[r2SCAN+SOC] RbHg4P2Bi (space group R-3m, no. 166): density of states within about 0.2 eV of the Fermi energy = 0.207 states/eV per atom
[optB88-vdW] Ge5C3 (space group Cm, no. 8): density of states within about 0.2 eV of the Fermi energy = 0.112 states/eV per atom
[HSE06] BaScCu2Ge2 (space group P-3m1), on the lattice of BaYCu2Ge2: density of states within about 0.2 eV of the Fermi energy = 0.344 states/eV per atom
[SOGGA] AgCoSc2 (space group P4/mmm, no. 123): density of states within about 0.2 eV of the Fermi energy = 0.701 states/eV per atom, average v_F = 3.998 10⁵ m/s, spin polarization ratio near the Fermi energy = 2.99 %, maximum local spin moment = 0.536 μB
[r2SCAN+SOC] D1a Ni4W, uniaxial strain ∥ [110]: -1.2%: density of states within about 0.2 eV of the Fermi energy = 0.874 states/eV per atom
[HSE06] CuAl2W (space group P4/mmm, no. 123): density of states within about 0.2 eV of the Fermi energy = 0.432 states/eV per atom, average v_F = 6.794 10⁵ m/s
[r2SCAN+SOC] Mo5Ta2Ti (space group I4/mmm, no. 139) (remark: doubtful: the average over energy may be far from the value at the Fermi level itself, and can even change the other way): density of states within about 0.2 eV of the Fermi energy = 0.756 states/eV per atom
[v2-sregTM] Al2Pt4TiY (space group P-6m2, no. 187), cell parameters taken from YScPt4Al2: density of states within about 0.2 eV of the Fermi energy = 0.650 states/eV per atom
[HSE06] Sc4AsSb2Bi (space group P2/m, no. 10), biaxial ε_∥ = -1.2%, (001) plane: density of states within about 0.2 eV of the Fermi energy = 0.106 states/eV per atom, strain energy = 2.703 meV per atom, average in-plane normal stress (+ tensile, − compressive) = -1.537 GPa
[LDA] phi-In2Ag (space group I4/mcm, no. 140), biaxial ε_∥ = -2%, (001) plane: density of states within about 0.2 eV of the Fermi energy = 0.385 states/eV per atom
[vdW-DF-cx] AlGaZr (space group P4/nmm, no. 129): density of states within about 0.2 eV of the Fermi energy = 0.418 states/eV per atom
[r²SCAN] VPd2Ag (space group P4/mmm): density of states within about 0.2 eV of the Fermi energy = 0.905 states/eV per atom, average v_F = 3.410 10⁵ m/s, VRH shear modulus G = 57.60 GPa, Young's modulus (Voigt–Reuss–Hill average) = 154.6 GPa, second-order elastic constant C11 = 274.7 GPa, second-order elastic constant C12 = 91.98 GPa
[LDA] Sn2GeSi (space group Pmm2), -0.75% biaxial strain in the (001) plane: density of states within about 0.2 eV of the Fermi energy = 0.037 states/eV per atom, strain energy = 0.983 meV per atom, average in-plane normal stress (+ tensile, − compressive) = -0.809 GPa
[TPSS] AlSnY2C (space group P4/mmm, no. 123): density of states within about 0.2 eV of the Fermi energy = 0.504 states/eV per atom
[LDA] ZnSb2 (space group Immm, no. 71), cell parameters taken from MgSb2: density of states within about 0.2 eV of the Fermi energy = 0.463 states/eV per atom
[PBEsol] Ag (space group Fm-3m), -0.75% biaxial strain in the (110) plane: density of states within about 0.2 eV of the Fermi energy = 0.261 states/eV per atom, average v_F = 14.22 10⁵ m/s, polarization-averaged intraband plasma energy = 9.226 eV, directionally averaged resistivity–mean free path product = 8.337 10⁻¹⁶ Ω m², strain energy = 0.894 meV per atom, average in-plane normal stress (+ tensile, − compressive) = -1.365 GPa; vs observed: unstrained Ag (Fm-3m): plasma energy 9.01 eV (from infrared optical properties)
[PBEsol] Pt5Cr (space group P4/mmm, no. 123): density of states within about 0.2 eV of the Fermi energy = 1.239 states/eV per atom, spin polarization ratio near the Fermi energy = 4.36 %, VRH shear modulus G = 99.11 GPa, Young's modulus (Voigt–Reuss–Hill average) = 266.5 GPa, second-order elastic constant C11 = 505.3 GPa, second-order elastic constant C12 = 150.8 GPa
[PBEsol] Co3WTi4 (space group P4/mmm, no. 123): density of states within about 0.2 eV of the Fermi energy = 0.961 states/eV per atom, VRH shear modulus G = 57.44 GPa, Young's modulus (Voigt–Reuss–Hill average) = 156.9 GPa, second-order elastic constant C11 = 258.3 GPa, second-order elastic constant C12 = 200.0 GPa, second-order elastic constant C13 = 130.8 GPa
[PBEsol] CuRh (space group R-3m, no. 166), cell parameters taken from PtCu: density of states within about 0.2 eV of the Fermi energy = 1.416 states/eV per atom, average v_F = 3.354 10⁵ m/s, maximum local spin moment = 0.000 μB, polarization-averaged intraband plasma energy = 6.689 eV, Drude plasma frequency for light polarized in the basal plane = 7.121 eV, directionally averaged resistivity–mean free path product = 5.101 10⁻¹⁶ Ω m²
[r2SCAN+SOC] CaRu2C2 (space group Fddd): density of states within about 0.2 eV of the Fermi energy = 0.182 states/eV per atom
[optB88-vdW] AuPt4 (space group C2/m, no. 12): density of states within about 0.2 eV of the Fermi energy = 1.543 states/eV per atom
[optB88-vdW] LaTaNbIr2 (space group I-4m2): density of states within about 0.2 eV of the Fermi energy = 0.651 states/eV per atom
[r2SCAN+rVV10] GaMnGe (space group P4/nmm, no. 129): density of states within about 0.2 eV of the Fermi energy = 0.500 states/eV per atom, spin polarization ratio near the Fermi energy = -14.48 %, maximum local spin moment = 3.175 μB; vs observed: ordered moment 1.66 μB (Cu2Sb type, for Mn, M(I) site)
[LDA] Hg2Rh3Sb (space group P-3m1, no. 164): density of states within about 0.2 eV of the Fermi energy = 0.737 states/eV per atom
[mBEEF] Pd2AsTe (space group P-6m2): density of states within about 0.2 eV of the Fermi energy = 0.485 states/eV per atom, average v_F = 6.077 10⁵ m/s
[r²SCAN] Nb2Si (space group I4/mcm, no. 140), cell parameters taken from Mo2Si: density of states within about 0.2 eV of the Fermi energy = 0.621 states/eV per atom, polarization-averaged intraband plasma energy = 3.943 eV, Drude plasma frequency for light polarized in the basal plane = 3.358 eV, unscreened plasma frequency along c = 4.908 eV, directionally averaged resistivity–mean free path product = 13.88 10⁻¹⁶ Ω m², ab-plane ρ × λ = 17.61 10⁻¹⁶ Ω m²
[PBEsol] PdCuTi6 (space group Pm-3, no. 200): density of states within about 0.2 eV of the Fermi energy = 1.297 states/eV per atom, VRH shear modulus G = 48.21 GPa, Young's modulus (Voigt–Reuss–Hill average) = 129.8 GPa, second-order elastic constant C11 = 229.6 GPa, second-order elastic constant C12 = 95.89 GPa, second-order elastic constant C44 = 38.66 GPa
[optB88-vdW] Sn3InAu2 (space group P-4m2, no. 115): density of states within about 0.2 eV of the Fermi energy = 0.431 states/eV per atom
[PBEsol] Co2W (space group Immm, no. 71): density of states within about 0.2 eV of the Fermi energy = 1.287 states/eV per atom, average v_F = 2.548 10⁵ m/s, spin polarization ratio near the Fermi energy = -28.58 %, maximum local spin moment = 0.458 μB
[vdW-DF-C09] Ru2LaGeP (space group I4mm, no. 107), biaxial ε_∥ = -1%, (001) plane: density of states within about 0.2 eV of the Fermi energy = 0.471 states/eV per atom, strain energy = 3.463 meV per atom, average in-plane normal stress (+ tensile, − compressive) = -3.016 GPa
[LAK] Heusler GaFe2Mn (remark: not the ground state): density of states within about 0.2 eV of the Fermi energy = 1.111 states/eV per atom, average v_F = 2.545 10⁵ m/s, spin polarization ratio near the Fermi energy = -70.07 %, maximum local spin moment = 3.411 μB
[LDA] SnRuSc2 (space group P4/mmm, no. 123): density of states within about 0.2 eV of the Fermi energy = 0.374 states/eV per atom, average v_F = 4.504 10⁵ m/s